PET-OMat-S (machine-learned potential) run on trigonal GaCsAsH [P3m1, no. 156] finished: lowest optical phonon at the zone centre (negative if imaginary) = 58.16 cm⁻¹
vdW-DF-cx run on monoclinic Pt2WSnS4Se4 [C2/m, no. 12] (remark: doubtful: it includes the strain energy of another functional's geometry) finished: formation energy = -0.42 eV/atom
r²SCAN run on trigonal Au9VNb2 [P-3m1, no. 164] (remark: doubtful: two programs disagree under PBEsol) finished: magnetic moment = 0.73 μB/atom
PBEsol+D3(BJ) run on monoclinic Zn3HgSe2Te2 [Cm, no. 8] finished: formation energy = -0.34 eV/atom
GGA-PBEsol run on orthorhombic NiYB2 [Amm2, no. 38], under an applied pressure of 4 GPa finished: volume = 12.9 Å³/atom
r²SCAN run on PtMn3N antiperovskite, cell parameters taken from Mn3CuN finished: mean distance to the nearest neighbour = 2.131 Å, mean distance from the Pt site to its 12 nearest neighbours = 2.783 Å
HSE run on tetragonal Al2FeMn [P4/mmm, no. 123], (100) in-plane biaxial strain of -1% (remark: without LO-TO splitting) finished: highest zone-center phonon = 304 cm-1
SevenNet-l3i5 (machine-learned potential) run on trigonal CuAu2Pt3 [P-3m1, no. 164], -1% uniaxial deformation along [1-100] finished: volume = 15.8 Å³/atom
GGA-PBEsol run on hexagonal AlAgO2 [P6_3/mmc, no. 194] finished: volume = 11.0 Å³/atom [experiment: volume 11.09 Å³/atom (diffraction)]
GGA-PBEsol run on monoclinic GaAl2InO6 [Cm, no. 8] finished: static dielectric constant = 10.5
r²SCAN+D3(BJ)-ATM run on Ba3Lu4O9 [R3], +2.25% shear strain between [1-100] and [0001] finished: theoretical band gap = 3.95 eV [experiment: unstrained Ba3Lu4O9 (R3): band gap 5.64 eV (powder, diffuse reflectance)]
r²SCAN run on orthorhombic GaInAl2NSb3 [Amm2, no. 38] finished: density = 4.655 g/cm³, mean distance to the nearest neighbour = 2.331 Å, lattice constant a = 4.365 Å, lattice constant b = 7.161 Å, lattice constant c = 14.10 Å, mean distance from the N site to its 4 nearest neighbours = 2.108 Å